DFT (r2SCAN) predicts that K2Sn2O3 in I2_13 has a calculated lowest direct energy gap with spin–orbit effects of 1.41 eV.
r²SCAN+rVV10 gives CuAlGeTe4 in I-4 a calculated lowest direct energy gap with spin–orbit effects of 0.62 eV.
r²SCAN+rVV10 gives tungsten diselenide in P6_3mc a calculated lowest direct energy gap with spin–orbit effects of 1.36 eV. Experimentally, WSe2 (P63/mmc) has a smallest direct gap of 1.69 eV (as the energy of the A exciton, extrapolated to 0 K, by reflectance contrast spectroscopy, on a flake 20 nm thick).
r²SCAN+rVV10 gives Ca2SnBr6 in P-31m a calculated lowest direct energy gap with spin–orbit effects of 3.30 eV.
DFT (r2SCAN) gives Cs2PaF7 in C2/c a calculated lowest direct energy gap with spin–orbit effects of 4.34 eV.
r²SCAN+rVV10 gives Ag2GeTe2Se in Cmc2_1 a calculated lowest direct energy gap with spin–orbit effects of 0.24 eV.
DFT (r2SCAN) gives cotunnite-type thorium disulfide a calculated lowest direct energy gap with spin–orbit effects of 1.35 eV.
DFT (r2SCAN) predicts that Ba2Hf7O16 in R-3 has a calculated lowest direct energy gap with spin–orbit effects of 4.81 eV.
r²SCAN+rVV10 predicts that RbSn2Cl5 in I4/mcm has a calculated lowest direct energy gap with spin–orbit effects of 3.27 eV.
r²SCAN+rVV10 predicts that CdZnTeSe in R3m has a calculated lowest direct energy gap with spin–orbit effects of 0.94 eV.
DFT (r2SCAN) predicts that Ba3HfF10 in Cmcm has a calculated lowest direct energy gap with spin–orbit effects of 7.41 eV.
DFT (r2SCAN) gives Mg2Sn3O8 in P6_3mc a calculated lowest direct energy gap with spin–orbit effects of 2.89 eV.
r²SCAN+rVV10 predicts that cubic Na3SbSe4 in I-43m has a calculated lowest direct energy gap with spin–orbit effects of 1.32 eV.
r²SCAN+rVV10 gives Sb2Se2S in R3m a calculated lowest direct energy gap with spin–orbit effects of 0.39 eV. When Sb2Se2S (alloy, Pnma) is measured, the band gap is 1.25 eV (nanostructure, optical absorption).
r²SCAN+rVV10 predicts that HgZnTe2 in P-4m2 has a calculated lowest direct energy gap with spin–orbit effects of 0.26 eV.
r²SCAN+rVV10 predicts that matlockite-type bismuth oxide bromide has a calculated lowest direct energy gap with spin–orbit effects of 2.34 eV. In experiments on it, the smallest direct gap is 3.0 eV (293 K, optical absorption).
DFT (r2SCAN) predicts that TiSn2O6 in P4_2/mnm has a calculated lowest direct energy gap with spin–orbit effects of 2.23 eV.
DFT (r2SCAN) predicts that bismuth copper oxysulfide in P4/nmm has a calculated lowest direct energy gap with spin–orbit effects of 0.44 eV. In experiments on it, the band gap is 1.07 eV (powder, infrared diffuse reflectance).
r²SCAN+rVV10 predicts that SbAsTeSe2 in R3m has a calculated lowest direct energy gap with spin–orbit effects of 0.15 eV.
DFT (r2SCAN) gives NaCa2IO6 in P21/c a calculated lowest direct energy gap with spin–orbit effects of 3.86 eV.
r²SCAN+rVV10 gives ordered Mg0.75Hg0.25Te in P-43m a calculated lowest direct energy gap with spin–orbit effects of 1.32 eV.
DFT (r2SCAN) gives YSnF7 in P21/c a calculated lowest direct energy gap with spin–orbit effects of 6.23 eV.
DFT (r2SCAN) predicts that tin(II) oxide carbodiimide in Pccn has a calculated lowest direct energy gap with spin–orbit effects of 1.92 eV.
r²SCAN+rVV10 predicts that BaYAuTe2Se in Cmcm has a calculated lowest direct energy gap with spin–orbit effects of 1.12 eV.
r²SCAN+rVV10 predicts that BaInAlTe4 in P4/nbm has a calculated lowest direct energy gap with spin–orbit effects of 1.17 eV.
DFT (r2SCAN) predicts that AgAsTeO6 in P-31c has a calculated lowest direct energy gap with spin–orbit effects of 0.81 eV.
DFT (r2SCAN) predicts that BaNpO4(OH)·H2O in P-1 has a calculated lowest direct energy gap with spin–orbit effects of 1.36 eV.
r²SCAN+rVV10 gives HgCdS2 in P-4m2 a calculated lowest direct energy gap with spin–orbit effects of 0.58 eV.
r²SCAN+rVV10 predicts that mercury indium selenide in I-4 has a calculated lowest direct energy gap with spin–orbit effects of 0.88 eV. In experiments on HgIn2Se4 (I-4), the band gap is 1.45 eV.
DFT (r2SCAN) gives SbP2O6F in C2/c a calculated lowest direct energy gap with spin–orbit effects of 4.45 eV.
r²SCAN+rVV10 predicts that weissbergite (thallium antimony sulfide) in P-1 has a calculated lowest direct energy gap with spin–orbit effects of 1.45 eV. As measured, it has a smallest direct gap of 1.69 eV (300 K, reflectivity).
DFT (r2SCAN) predicts that La2Pt2O5 in P42/m has a calculated lowest direct energy gap with spin–orbit effects of 2.17 eV.